Calculations on the (11-20) surface of Ga2O3 in R-3 (10.2 Å film) with HSE06@PBE yield a calculated energy gap of 3.65 eV. Measurements on bulk Ga2O3 (C2/m) find a band gap of 4.87 eV (single crystal). With DFT-r2SCAN, we obtain for a 2D sheet of S1 Se1 W1 in R3m (layer count 4) (remark: doubtful) a conduction band minimum below the vacuum level of 3.32 eV. With DFT-r2SCAN, we obtain for Cu1 Ni1 Sb2 in P$\bar{3}$m1 a lattice parameter a of 4.063 Å and a c-axis length of 5.108 Å. Measurements on Cu1 Ni1 Sb2 (P-3m1) find a = 4.057, c = 5.134 Å (300 K, synchrotron powder XRD). With DFT-PBE, we obtain for Zr$_{Nb}$ in rhombohedral sodium niobate in R3c (1 of 6 replaced) a substitutional energy of 0.69 eV. With DFT (LDA), we obtain for a sheet of ZrSSe in P3m1 (1 layer) (remark: doubtful: it includes the strain energy of another functional's geometry) a formation energy from the elements of -1.47 eV atom⁻¹. Calculations on CdHgTe2 in Pmc21 with Stillinger-Weber (force field) yield an average volume per atom of 33.8 Å^3/atom. With PET-OMat-S (machine-learned potential), we obtain for Ge5SnSiC5 in Pm a Debye temperature from elastic wave velocities of 491.2 K. Calculations on the (010) face of In2 N5 Sc2 Y1 in Imm2 (thickness t = 9.2 Å) with PBEsol0 yield an IP of 4.81 eV. Calculations on a neutral Br-on-S antisite (6-fold site) in Mo2SBr2 in Cmcm (30-atom cell, from the pure elements) with DFT (LDA) (remark: doubtful: it includes the strain energy of another functional's geometry) yield a formation enthalpy of 2.62 eV. Calculations on bulk Janus 3R-MoSSe with HSE06@PBE yield a calculated energy gap of 1.09 eV. In the lab, MoSSe (P3m1) shows an optical gap of 1.68 eV (film, 1 layer, photoluminescence). Calculations on a 2D sheet of In2 Se1 Te1 in R3m (layer count 3) with HSE06@PBE yield a calculated minimum vertical band gap of 1.090 eV. Calculations on a thin film exposing the (100) face of Ba1 Ge1 Mg1 (approx. thickness 12 Å, In instead of the outermost Mg) with DFT-PBEsol yield a density of electronic states g(E) within roughly 0.2 eV on either side of the Fermi level of 0.371 states/eV per atom. Calculations on NaLi3V4O12 in C2 with DFT-PBEsol yield a calculated energy gap of 3.03 eV. Calculations on the (100) face of Al2 Ni1 Pt1 in I4/mmm (thickness t = 10.4 Å) with DFT-PBEsol yield an E$_{surf}$ of 1.52 J m⁻². Calculations on Vac$_{S}^{0}$ (next to 3 Hf) in a sheet of Hf2 S6 Zr1 (27 atoms per supercell) with DFT-PBE yield a thickness t measured between outermost atomic centres of 3.113 Å, an average outward displacement of the defect's nearest neighbors of 0.339 Å and a greatest distance moved by any host atom of 0.342 Å. Calculations on Vac$_{N}^{0}$ (next to 1 Ga and 3 In) in Al1 Ga1 In1 N3 in Cm (36-atom cell, chemical potentials of the pure elements) with PET-OMat-S (machine-learned potential) yield a formation enthalpy of 0.99 eV. With DFT (LDA), we obtain for a 2D sheet of S3 Se1 Sn1 V1 in P2$_1$/m (layer count 2) a work function of 5.80 eV. With DFT (LDA), we obtain for Vac$_{Na}^{0}$ (11-fold site) in Na6 O1 S5 in P31m (36-atom cell, chemical potentials of the pure elements) (remark: doubtful: it includes the strain energy of another functional's geometry) a formation enthalpy of 2.30 eV. Calculations on Ba2 Ca2 Hf3 O12 Ti1 in P$\bar{4}$ with DFT-r2SCAN (remark: doubtful: it includes the strain energy of another functional's geometry) yield a mixing enthalpy with respect to I$\bar{4}$2m BaCaTi$_2$O$_6$ and I$\bar{4}$2m BaCaHf$_2$O$_6$ of 6.391 meV atom⁻¹. With DFT-PBEsol, we obtain for the (11$\bar{2}$0) face of hexagonal zinc sulphide (thickness t = 5.8 Å) a conduction band minimum below the vacuum level of 3.61 eV. In the lab, ZnS (phase not stated) shows an electron affinity of 3.82 eV (300 K). Calculations on Fe1 Mn1 Ni2 in I$\bar{4}$m2 with MEAM (force field) yield a shear modulus (VRH average) of 60.96 GPa, a VRH-averaged elastic modulus E of 163.1 GPa, an elastic modulus C$_{11}$ of 220.3 GPa, an elastic modulus C$_{12}$ of 152.4 GPa, an elastic modulus C$_{13}$ of 134.1 GPa and an elastic modulus C$_{33}$ of 225.4 GPa. Calculations on the (001) face of NaCl-type tin monoselenide (thickness t = 12.1 Å) with DFT-HSE06 yield a conduction band minimum below the vacuum level of 3.54 eV. Experimentally, SnSe (orthorhombic (GeS-type, Pnma)) has an electron affinity of 4.03 eV ((100) face, photoemission plus optical absorption). Calculations on P substituting for C (site 6 of 8) in TiSiC2 in P3m1 (1 in 24) with DFT (LDA) (remark: doubtful: the moment doesn't fit the electron count, so bands are partly filled on this k-mesh) yield a total spin magnetic moment of the cell of 0.898 μ_B and a maximum site-projected spin moment of 0.234 μ_B. Calculations on cadmium silicon arsenide in R3m with DFT (LDA) yield a density of electronic states g(E) within roughly 0.2 eV on either side of the Fermi level of 0.305 states/eV per atom and an average electron speed at the Fermi level of 3.807 10⁵ m/s. With MACE-MPA-0+D3(BJ) (machine-learned potential), we obtain for Vac$_{Si}^{0}$ in Ca1 Si1 Sr1 in Pnma (24-atom cell, chemical potentials of the pure elements) a formation enthalpy of 2.44 eV. Calculations on the (010) surface of Mg4CdO5 in Immm (6.5 Å film) with DFT-PBEsol yield a calculated energy gap of 2.22 eV. With DFT-PBE, we obtain for the (11$\bar{2}$0) face of Al1 Ga1 N2 in P3m1 (thickness t = 7.9 Å) an IP of 5.68 eV. With DFT-PBEsol, we obtain for Ga$_{Ge}$ in Ge1 Hf1 Si1 Ti1 in Pmmm (dopant: Ga, 25%) a lattice parameter a of 3.778 Å, a unit cell dimension b of 3.812 Å, a c-axis length of 4.514 Å, a doped-site bond distance d$_{avg}$, averaged over the 12 nearest neighbours of 2.826 Å and a ΔV$_{atom}$/V$_{atom}$ of -0.270 %. With DFT-r2SCAN, we obtain for the (10$\bar{1}$0) face of C6 Li1 in P6/mmm (thickness t = 7.5 Å) a work function of 5.72 eV. With SCAN, we obtain for a sheet of In4Ga2Se3S3 a conduction band minimum below the vacuum level of 4.47 eV. With PBE+D3(BJ), we obtain for C1 I1 Y1 in C2/m an average volume per atom of 23.8 Å^3/atom. Experimentally, it has a volume of 24.03 Å³/atom (diffraction). With PBE+D3(BJ), we obtain for a sheet of Janus PtSSe in P3m1 (3 layers) (remark: doubtful) a density of electronic states g(E) within roughly 0.2 eV on either side of the Fermi level of 0.161 states/eV per atom.